{"compound": "CaYSn2", "space_group": "P4/mmm", "method": "r2SCAN meta-GGA", "a [Å]": 3.511, "unit-cell parameter c [Å]": 8.852}
{"compound": "rubidium potassium copper arsenide RbK₂Cu₃As₂", "space_group": "R3̄m", "system": "neutral rubidium vacancy defect (v_Rb), 32-atom host supercell", "method": "r2SCAN meta-GGA", "calculated largest energy gap near the Fermi level [eV]": 1.266, "calculated energy gap between occupied and unoccupied states [eV]": 0.000}
{"compound": "PdIn₆ intermetallic", "space_group": "P4/mmm", "system": "neutral indium interstitial (Inᵢ), 28-atom host supercell", "method": "DFT (PBEsol)", "mean density of states in a window of roughly ±0.4 eV centred on EF [states/eV per atom]": 0.447}
{"compound": "PtSe₂Br₂", "system": "neutral selenium-on-bromine antisite (Se_Br) in a sheet, 20-atom host supercell", "method": "HISS", "remark": "doubtful", "ionization potential (IP) [eV]": 6.74}
{"compound": "WRu₂Ga intermetallic", "space_group": "P4/mmm", "system": "aluminum atom occupying a gallium lattice site (Al_Ga), 1/8 substitution", "method": "HSE06 hybrid DFT", "mean density of states in a window of roughly ±0.4 eV centred on EF [states/eV per atom]": 0.440}
{"compound": "CoCu₂Sr₂O₂S₂", "space_group": "I4/mmm", "method": "DFT-LDA", "magnetization M [μB per atom]": 0.20}
{"compound": "2H-molybdenum diselenide", "system": "palladium atom occupying a molybdenum lattice site (Pd_Mo), 1/8 substitution", "method": "DFT (PBEsol)", "remark": "doubtful: it includes the strain energy of another functional's geometry", "ΔE_sub [eV]": 3.29}
{"compound": "Au₃Ag₂In₄ intermetallic", "space_group": "P3m1", "method": "HSE06 hybrid DFT", "remark": "doubtful: it includes the strain energy of another functional's geometry", "formation energy per atom [eV per atom]": -0.16}
{"compound": "LaRhAl₁₁ intermetallic", "space_group": "P1̄", "method": "HSE06 hybrid DFT", "mean density of states in a window of roughly ±0.4 eV centred on EF [states/eV per atom]": 0.324}
{"compound": "Bi4Si3O12", "space_group": "I-43d", "method": "LDA+U", "calculated largest energy gap near the Fermi level [eV]": 3.903, "calculated energy gap between occupied and unoccupied states [eV]": 3.903, "observed": "optical gap 4.35 eV (single crystal, transmission cut-off wavelength)"}
{"compound": "Pt₄NiCuAl₉ intermetallic", "space_group": "P1", "system": "neutral aluminum vacancy defect (v_Al) (site 5 of 9), 45 atoms per supercell, pure elements as reference", "method": "DFT (PBEsol)", "formation energy [eV]": 2.55}
{"compound": "calcium copper arsenide CaCu₂As₂", "space_group": "P4/nmm", "system": "(100) surface plane, 6.2-Å-thick slab", "method": "WC", "remark": "doubtful: it includes the strain energy of another functional's geometry", "surface energy [J/m^2]": 0.97}
{"compound": "TaTe₄ (tantalum tetratelluride)", "space_group": "Cccm", "system": "chromium atom occupying a tantalum lattice site (Cr_Ta), 1/8 substitution", "method": "r2SCAN meta-GGA", "net spin magnetization integrated over the cell [μ_B]": 3, "largest local magnetic moment (spin contribution) [μ_B]": 3.286}
{"compound": "Li₅AgCu intermetallic", "space_group": "Imm2", "method": "optPBE-vdW", "mean density of states in a window of roughly ±0.4 eV centred on EF [states/eV per atom]": 0.364}
{"compound": "Ca₂MgPt₄Al₃ intermetallic", "space_group": "P4̄m2", "system": "zinc atom occupying a magnesium lattice site (Zn_Mg), 1/4 substitution", "method": "DFT (PBEsol)", "ΔE_sub [eV]": 0.09}
{"compound": "lanthanum platinum germanide La₃Pt₄Ge₂", "space_group": "C2/m", "system": "(010) surface plane, 8.6-Å-thick slab", "method": "DFT (PBEsol)", "average nearest-neighbor distance [Å]": 2.614, "separation of the film's two opposite outermost atomic planes [Å]": 7.076, "minimum atomic pair distance r_min [Å]": 2.434}
{"compound": "Co2Pd2Ni3", "space_group": "Imm2", "method": "DFT (PBEsol)", "incompressibility [GPa]": 219}
{"compound": "Cd₂Mg₂S₃Te", "space_group": "R3m", "system": "bismuth atom occupying a tellurium lattice site (Bi_Te), 1/4 substitution", "method": "SOGGA", "remark": "doubtful: the moment doesn't fit the electron count, so bands are partly filled on this k-mesh", "net spin magnetization integrated over the cell [μ_B]": 0.632, "largest local magnetic moment (spin contribution) [μ_B]": 0.200}
{"compound": "Ni₃Cu₂Al₃ intermetallic", "space_group": "P1̄", "method": "r2SCAN-L", "mean density of states in a window of roughly ±0.4 eV centred on EF [states/eV per atom]": 0.443}
{"compound": "AlB2-type ZrB2", "space_group": "P6/mmm", "system": "W substituting for Zr, 1 in 8", "method": "TM", "remark": "doubtful: it includes the strain energy of another functional's geometry", "ΔE_sub [eV]": 2.62}
{"compound": "Hf3Zr3FeBi2", "space_group": "P31m", "method": "DFT (PBEsol)", "mean density of states in a window of roughly ±0.4 eV centred on EF [states/eV per atom]": 0.912}
{"compound": "Al₃InP₃Sb", "space_group": "R3m", "system": "silicon atom occupying an aluminum lattice site (Si_Al) (next to 4 P), 1/12 substitution", "method": "rVV10", "calculated energy gap between occupied and unoccupied states [eV]": 0.000}
{"compound": "chromium tungsten nitride CrWN₂", "space_group": "Cm", "method": "PBEsol+DMFT", "maximum PM-phase persistent d-shell moment [μ_B]": 2.355, "maximum instantaneous local moment of a d shell [μ_B]": 2.797}
{"compound": "strontium phosphide SrP₃", "space_group": "C2/m", "system": "antimony atom occupying a phosphorus lattice site (Sb_P) (site 4 of 4), 1/24 substitution", "method": "r2SCAN meta-GGA", "a [Å]": 11.64, "cell parameter along the b axis [Å]": 7.512, "unit-cell parameter c [Å]": 8.654, "mean distance between the dopant and its 2 nearest neighbours [Å]": 2.521, "relative change in volume per atom [%]": 2.103}